formula  space group  case  expt.  method  result
ScCuAl4  I4/mmm  -  -  r²SCAN  phonon-limited resistivity at 300 K along the best direction 11.70 μΩ cm; ratio of the highest to the lowest resistivity by direction 3.15; phonon-limited resistivity at 77 K by Ziman's formula in r2SCAN 1.72 μΩ cm; rise of the phonon-limited resistivity with temperature at 300 K in r2SCAN 0.391 % per K; Drude lifetime of the electrons at 300 K in r2SCAN 17.4 fs; plasma energy in r2SCAN 4.31 eV
(30-31) IrB surface  P-6m2  -  -  r²SCAN  surface energy 2.10 J/m²
LiSr3CeMgCd4As7  R3m  -  -  GGA-PBEsol  shear modulus 33 GPa; Young's modulus 82 GPa
Ga2AlN3  Imm2  -  Ga2AlN3 (alloy, P63mc): band gap = 4.09 eV (film, photoluminescence peak)  HSE  calculated band gap 3.77 eV
LaMg2NbN4  I-42m  -  -  r²SCAN with independent particles and HSE06's gap, at long wavelengths  long-wave birefringence by independent particles 0.054; long-wave refractive index by independent particles 2.49
Ra(N3)F  P4/nmm  -  -  HSE  calculated least direct gap 5.83 eV; calculated band gap with spin-orbit coupling 5.50 eV; density 5.24 g/cm³; energy above competing phases 80 meV/atom
MgSc3Zr2N6  C2/m  spin-orbit: if heavy  -  r²SCAN  resistivity at 300 K of a square wire 8 nm wide in r2SCAN, with any correction for spin-orbit coupling 44.2 μΩ cm
La4In3  R-3  -  -  r²SCAN  largest atomic moment 0.32 μB; magnetisation 0.00 T; size of the spin polarisation at Fermi level 0.00 %; lead of parallel spins over the best other order -13 meV per magnetic atom